Computed values

## TaSiAs (P4/nmm), Oᵢ⁰ defect, 24-atom cell
LDA results
average DOS within approximately ±0.4 eV of the Fermi level: 0.260 states/eV per atom

## HfTiS2Se2 (Pm), neutral S vacancy (next to 2 Hf and 1 Ti), 24-atom cell
r2SCAN+rVV10 results
remark: doubtful
average DOS within approximately ±0.4 eV of the Fermi level: 0.367 states/eV per atom

## TaMoSe4 (P-6m2), Te substituting for Se (next to 3 Ta), 1 in 16
r²SCAN results
remark: doubtful
average DOS within approximately ±0.4 eV of the Fermi level: 0.300 states/eV per atom

## NbSnS₃Se (P3m1), W_Nb defect, 1 in 4
PBE+D3(BJ) results
average DOS within approximately ±0.4 eV of the Fermi level: 0.318 states/eV per atom

## Bi₃Se₄ (R3̄m)
PBE+D3(BJ) results
remark: doubtful
average DOS within approximately ±0.4 eV of the Fermi level: 0.350 states/eV per atom

## face-centered cubic Cu
LDA results
average DOS within approximately ±0.4 eV of the Fermi level: 0.307 states/eV per atom
Hill shear modulus: 71.79 GPa
Young's modulus (Voigt–Reuss–Hill average): 192.6 GPa
elastic stiffness c11: 251.9 GPa
elastic stiffness c12: 177.0 GPa
elastic stiffness c44: 110.9 GPa
measured: shear modulus 48.3 GPa (293 K, isotropic aggregate), Young's modulus 117 GPa (bulk material), C11 168.4 GPa (single crystal, 300 K), C12 121.4 GPa (fcc), C44 75.4 GPa (at room temperature, by averaging published measurements, on single crystals)

## WSn₃S₈ (R3̄m)
LDA results
average DOS within approximately ±0.4 eV of the Fermi level: 0.406 states/eV per atom

## bcc In, Pb_In defect, 1 in 32
r²SCAN results
remark: doubtful
average DOS within approximately ±0.4 eV of the Fermi level: 0.556 states/eV per atom